Q: What does hybrid DFT (HSE06) give for antifluorite Li2Te (Fm-3m, No. 225)?
A: The calculated lowest direct bandgap is 3.99 eV and the calculated SOC-corrected band gap is 2.91 eV.

Task: estimate the hybrid DFT (HSE06) result for La3AgSnSe7 (lanthanum silver tin selenide) (P6_3, No. 173).
Answer: calculated lowest direct bandgap 2.33 eV

Task: estimate the hybrid DFT (HSE06) result for Y3BiS6 (yttrium bismuth sulfide) (P2_1/m, No. 11).
Answer: calculated lowest direct bandgap 2.09 eV and calculated SOC-corrected band gap 1.77 eV

Task: estimate the hybrid DFT (HSE06) result for MgGa2S4 (magnesium gallium sulfide) (I-4, No. 82).
Answer: calculated lowest direct bandgap 3.97 eV

Task: estimate the hybrid DFT (HSE06) result for Dy3BiO3 (dysprosium bismuth oxide) (C2/m, No. 12) (remark: 4f levels left out).
Answer: calculated lowest direct bandgap 1.14 eV

Q: What does r2SCANh give for Na2Ta4O11 (R-3c)?
A: The calculated lowest direct bandgap is 4.99 eV, the calculated SOC-corrected band gap is 4.73 eV, the ρ is 7.74 g/cm3 and the signed distance to the hull of all other phases (positive above) is -13 meV/atom.
Measurements on Na2Ta4O11 (R-3c) find a smallest direct gap of 4.5 eV (powder, UV-vis diffuse reflectance), a band gap of 4.1 eV (powder, UV-vis diffuse reflectance) and a density of 7.706 g/cm³ (natrotantite, calculated from X-ray cell).

Task: estimate the hybrid DFT (HSE06) result for ZnPdF6 (zinc palladium fluoride) (R-3, No. 148).
Answer: calculated lowest direct bandgap 3.79 eV

Q: What does PBE0 give for Ba(O2)2 (P-1, No. 2)?
A: The calculated lowest direct bandgap is 3.36 eV, the ρ is 3.76 g/cm3 and the signed distance to the hull of all other phases (positive above) is 57 meV/atom.

Task: estimate the PBE0 result for Sr2Al6O11 (Pnnm).
Answer: calculated lowest direct bandgap 6.70 eV, calculated SOC-corrected band gap 6.70 eV, ρ 3.79 g/cm3 and signed distance to the hull of all other phases (positive above) 0 meV/atom

Task: estimate the hybrid DFT (HSE06) result for CdGaAsS (R3m, No. 160).
Answer: calculated lowest direct bandgap 1.39 eV

Task: estimate the hybrid DFT (HSE06) result for SrMgB2O5 (P21/c).
Answer: calculated lowest direct bandgap 6.63 eV and calculated SOC-corrected band gap 6.62 eV

Task: estimate the hybrid DFT (HSE06) result for beta-SeO2.
Answer: calculated lowest direct bandgap 5.45 eV and calculated SOC-corrected band gap 5.17 eV